Simulation summary

crystal	symmetry	case	functional	remark	result	expt.
Be	P63/mmc	+2.4% uniaxial strain along [0001], other dimensions held	PBE+D3(BJ)	-	DOS near EF (about ±0.2 eV) 0.051 states/eV per atom	-
hcp Ti	-	-	r²SCAN	-	DOS near EF (about ±0.2 eV) 0.902 states/eV per atom; average electron speed at the Fermi level 3.160 10⁵ m/s; intraband plasma frequency ωp (isotropic average) 3.918 eV; Drude plasma frequency for light polarized in the basal plane 3.860 eV; Drude plasma energy ħω_p along the c axis 4.032 eV; direction-averaged ρλ 11.98 10⁻¹⁶ Ω m²	plasma energy = 2.52 eV (Drude fit by eye to infrared optical constants)
LaAlGe	I41md	-	PBE	doubtful	DOS near EF (about ±0.2 eV) 0.194 states/eV per atom	-
LaZn	Pm3̄m, #221	-	r²SCAN	-	DOS near EF (about ±0.2 eV) 1.011 states/eV per atom; average electron speed at the Fermi level 4.050 10⁵ m/s; intraband plasma frequency ωp (isotropic average) 4.761 eV; direction-averaged ρλ 12.07 10⁻¹⁶ Ω m²	-
A15 Ta₃Au	-	-	PW91	-	DOS near EF (about ±0.2 eV) 1.390 states/eV per atom	-
ε-TiH2	I4/mmm	-	PW91	-	DOS near EF (about ±0.2 eV) 0.395 states/eV per atom	-
bcc Li	-	-	PBE	-	DOS near EF (about ±0.2 eV) 0.483 states/eV per atom; average electron speed at the Fermi level 8.330 10⁵ m/s; intraband plasma frequency ωp (isotropic average) 6.710 eV; direction-averaged ρλ 9.429 10⁻¹⁶ Ω m²	plasma energy = 6.4 eV (by fitting optical data)
H-phase Ti₂AlN	-	-	LDA	-	DOS near EF (about ±0.2 eV) 0.465 states/eV per atom	-
α-MoB₂	-	at the lattice parameters of NbB₂	PBE+rVV10L	-	DOS near EF (about ±0.2 eV) 0.534 states/eV per atom; average electron speed at the Fermi level 6.082 10⁵ m/s; intraband plasma frequency ωp (isotropic average) 7.838 eV; Drude plasma frequency for light polarized in the basal plane 7.436 eV; Drude plasma energy ħω_p along the c axis 8.585 eV; direction-averaged ρλ 5.362 10⁻¹⁶ Ω m²	-
hexagonal close-packed Re	-	pressure: 7.5 GPa	PBEsol	-	DOS near EF (about ±0.2 eV) 0.772 states/eV per atom; intraband plasma frequency ωp (isotropic average) 7.897 eV; Drude plasma frequency for light polarized in the basal plane 7.281 eV; Drude plasma energy ħω_p along the c axis 9.003 eV; direction-averaged ρλ 5.716 10⁻¹⁶ Ω m²; ab-plane ρ × λ 6.682 10⁻¹⁶ Ω m²	-
fluorite-type CoSi₂	Fm3̄m, #225	pressure: 20 GPa	PBEsol	-	DOS near EF (about ±0.2 eV) 0.307 states/eV per atom; average electron speed at the Fermi level 8.005 10⁵ m/s; intraband plasma frequency ωp (isotropic average) 6.822 eV; direction-averaged ρλ 8.770 10⁻¹⁶ Ω m²	CoSi2 (Fm-3m) at ambient pressure: plasma energy = 5.8 eV (optical)
rock-salt HfN	-	pressure: 5 GPa	PBEsol	-	DOS near EF (about ±0.2 eV) 0.295 states/eV per atom; average electron speed at the Fermi level 11.21 10⁵ m/s; intraband plasma frequency ωp (isotropic average) 9.437 eV; direction-averaged ρλ 6.433 10⁻¹⁶ Ω m²	HfN (Fm-3m): plasma energy = 8.09 eV (film, 295 K, Drude-Lorentz fit to published optical spectra)
MoAg	Pmma, #51	-	PW91	-	DOS near EF (about ±0.2 eV) 0.878 states/eV per atom; average electron speed at the Fermi level 3.705 10⁵ m/s	-
TiTaAl₂	P4/mmm, #123	-	PBE	-	DOS near EF (about ±0.2 eV) 0.677 states/eV per atom	-
C15 Laves phase TaV₂	-	-	PBEsol	-	DOS near EF (about ±0.2 eV) 1.304 states/eV per atom; intraband plasma frequency ωp (isotropic average) 3.483 eV; direction-averaged ρλ 8.556 10⁻¹⁶ Ω m²	-
211 MAX phase Ti₂AlC	-	+1.5% isotropic strain within the (0001) plane	PBEsol	-	DOS near EF (about ±0.2 eV) 0.327 states/eV per atom; strain-induced change in total energy 6.611 meV atom⁻¹; half-trace of the in-plane stress tensor (compression negative) 5.066 GPa	-